DFT results

| Crystal | Space group | Case | Method | Atomic volume [A^3/atom] | experiment |
|---|---|---|---|---|---|
| Ba3 Cd2 Sb4 | C2/m, no. 12 | [010] axis strained uniaxially by +2% | WC | 33.9 | unstrained Ba3 Cd2 Sb4 (C2/m): volume = 34.31 Å³/atom (120 K, diffraction) |